First-principles data

Q: What does DFT-LDA give for orthorhombic CrV2N3 in Immm, no. 71?
A: The density of states within about 0.2 eV of the Fermi energy is 0.793 states/eV per atom, the near-EF spin polarization is -10.43 % and the maximum local spin moment is 1.820 Bohr magnetons.

Task: estimate the DFT (PBEsol) result for rhombohedral SnSi3O8 in R3m, no. 160.
Answer: ΔEf -2.41 eV/atom

Q: What does MACE-MPA-0 (machine-learned potential) give for hexagonal VMnC2 in P-6m2, no. 187?
A: The cell volume per atom is 8.7 Å³/atom.

As measured, K3As (P63/mmc) has a formation enthalpy of -190 kJ/mol, or -0.48 eV/atom (298 K, thermochemical tables).
Q: What does PET-OMAD-S+D3(BJ) (machine-learned potential) give for hexagonal K3As in P63/mmc, no. 194?
A: The ΔEf is -0.37 eV/atom.

Q: What does GFN1-xTB (tight binding) give for GeSi4 in R3m (+2% uniaxial strain along [0001])?
A: The ΔE vs. the undeformed cell is 3.672 meV atom⁻¹ and the uniaxial stress (tension positive) is 2.612 GPa.

Task: estimate the WC result for hexagonal AlTa4GeC2 in P-6m2, no. 187.
Answer: calculated band gap 0.00 eV

Q: What does DFT-LDA give for ZnSnO2 in P4mm?
A: The stiffness matrix element C11 is 104.6 GPa, the stiffness matrix element C12 is 94.94 GPa, the stiffness matrix element C13 is 7.42 GPa, the stiffness matrix element C33 is 20.53 GPa and the stiffness matrix element C44 is -8.93 GPa.

Q: What does MACE-MPA-0 (machine-learned potential) give for orthorhombic ZrHf3C3O in Pmmm, no. 47?
A: The cell volume per atom is 12.5 Å³/atom.

Task: estimate the RPBE result for a sheet of Sb2Se3.
Answer: ionization potential (IP) 5.03 eV

Task: estimate the PET-OMAD-S+D3(BJ) (machine-learned potential) result for trigonal Ca3Zn6As3BiP2 in P31m, no. 157.
Answer: cell volume per atom 19.8 Å³/atom

Task: estimate the MACE-MPA-0 (machine-learned potential) result for monoclinic PtSn2ZrSe8 in C2/m, no. 12.
Answer: ΔEf -0.56 eV/atom

Q: What does PET-MAD-S 1.6+D3(BJ) (machine-learned potential) give for SiGe5N8 in Pm (-0.75% biaxial strain in the (001) plane)?
A: The ΔE vs. the undeformed cell is 1.650 meV atom⁻¹ and the mean in-plane normal stress in the tension-positive convention is -2.954 GPa.

Task: estimate the r2SCAN+rVV10 result for Pb2HfZrO6 in I4mm.
Answer: calculated band gap 2.58 eV

Task: estimate the DFT (PBE) result for DyMn6Ge6 in P6/mmm (remark: 4f levels left out).
Answer: calculated lowest unoccupied minus highest occupied band energy on the Brillouin-zone sampling grid (can exceed the band gap, 0 if smaller than 0.1 eV) 0.00 eV

Q: What does DFT (PBEsol) give for orthorhombic RuTi2TaSi4 in Pmmm, no. 47?
A: The density of states within about 0.2 eV of the Fermi energy is 0.679 states/eV per atom.

Q: What does DFT (PBE) give for orthorhombic PtCoRuSi6 in Imm2, no. 44?
A: The maximum distance from Co to its first-shell neighbors is 2.325 Å.

Task: estimate the r2SCAN meta-GGA result for Pb2FeV2O8 in P21/m.
Answer: maximum local spin moment 3.600 Bohr magnetons

Q: What does DFT (PBEsol) give for orthorhombic Al4PSb3 in Pmm2, no. 25 (biaxial ε∥ = +1%, (001) plane)?
A: The cell volume per atom is 27.1 Å³/atom.

Task: estimate the GW (G0W0 from PBE) result for trigonal TiSiC2 in P3m1, no. 156 (-3% strain along the [0001] axis, no transverse cell relaxation) (remark: doubtful: the step to a band edge, which was taken from another method's bands, may not hold here).
Answer: calculated band gap 1.76 eV

Q: What does DFT (PBEsol) give for Zr3SiO8 in P-43m (on the lattice of Zr3TiO8)?
A: The mean nearest-neighbor separation is 1.917 Å and the mean bond length between the Si site and its 4 nearest neighbours is 1.690 Å.

Task: estimate the r2SCAN+D3(BJ) result for orthorhombic In2PAs in Pmm2, no. 25.
Answer: calculated direct band gap 0.324 eV

Task: estimate the GFN1-xTB (tight binding) result for In2GaAlN4 in P3m1 (at 6 GPa).
Answer: cell volume per atom 14.0 Å³/atom

Q: What does DFT (PBE) give for tetragonal Co5Ge2Si3 in P4/mmm, no. 123 (under 8 GPa)?
A: The density of states within about 0.2 eV of the Fermi energy is 0.513 states/eV per atom, the near-EF spin polarization is -26.90 % and the maximum local spin moment is 0.660 Bohr magnetons.

Q: What does DFT-LDA give for hexagonal PbSi2C3 in P63mc, no. 186?
A: The calculated band gap is 0.50 eV.

Q: What does DFT (PBE) give for TaBiV2O10 in Pm (at 2 GPa)?
A: The maximum distance from Bi to its first-shell neighbors is 2.307 Å and the dilatation ΔV/V is -1.716 %.

Q: What does DFT (PBEsol) give for Rb2WCl3I3 in R3m?
A: The calculated band gap is 0.00 eV.

Task: estimate the r2SCAN+SOC result for hexagonal CrMo3N4 in P-6m2, no. 187 (biaxial ε∥ = +0.8%, (0001) plane).
Answer: density of states within about 0.2 eV of the Fermi energy 0.516 states/eV per atom, ΔE vs. the undeformed cell 2.695 meV atom⁻¹ and mean in-plane normal stress in the tension-positive convention 5.462 GPa

Task: estimate the DFT (PBEsol) result for orthorhombic Fe2WB4 in Immm, no. 71.
Answer: cell volume per atom 8.1 Å³/atom

Q: What does DFT (PBEsol) give for CrFeHgZn in P4mm (at 6 GPa) (remark: not the ground state)?
A: The density of states within about 0.2 eV of the Fermi energy is 0.820 states/eV per atom, the average electron speed at the Fermi level is 2.049 10⁵ m/s, the near-EF spin polarization is -48.01 % and the maximum local spin moment is 2.731 Bohr magnetons.

Task: estimate the r2SCAN meta-GGA result for hexagonal Ru6LaLuSi4 in P6/mmm, no. 191 (remark: doubtful).
Answer: density of states within about 0.4 eV of the Fermi energy 0.765 states/eV per atom

Task: estimate the MACE-MPA-0 (machine-learned potential) result for cubic MnNa2F6 in Fm-3m, no. 225.
Answer: lowest zone-centre optic mode frequency (negative when imaginary) -122.0 cm-1

Task: estimate the SevenNet-l3i5 (machine-learned potential) result for Hf8Al4CN3 in P-3m1 (+3% biaxial strain in the (0001) plane).
Answer: cell volume per atom 16.9 Å³/atom